Calculated properties

Compound; Space group; Case; experimental value; Theory; Calculated band gap [eV]
KH2N; P2_1/m; -; -; WC; 2.3
Mg2ZnO3 (magnesium zinc oxide); I4/mmm; under uniaxial strain of -1.6% in the [001] direction; -; HSEsol; 4.3
Sc-Al-Ru compound ScAlRu2; Fm-3m; -; -; DFT (LDA); 0.0
TiRu2CN2; Cm; -; -; PBEsol+DMFT; 0.0
LiCa2AgBr6 (lithium calcium silver bromide); R3; -; -; mBEEF; 4.2
YCdInO4 (yttrium cadmium indium oxide); R3m; -; -; hybrid DFT (HSE06); 2.4
In2S3; R-3c; -; In2S3 (beta, tetragonal, I41/amd): band gap = 2.0 eV (single crystal, optical absorption); evGW0@r2SCAN; 1.5
Fr2AsOCl4F; I4mm; under uniaxial strain of -0.8% in the [001] direction; -; hybrid DFT (HSE06); 3.6
KNaCdO2 (potassium sodium cadmium oxide); C2/m; in the RbNaCdO2 lattice; -; hybrid DFT (HSE06); 2.3
ordered Ga2Si0.5Ge0.5S; I-4; -; -; mBJ; 1.9
Ni2CuAl; I-4m2; -; -; r2SCAN+rVV10; 0.0
LaAsO4; I4_1/amd; in the LaVO4 lattice; -; PBEsol0; 6.7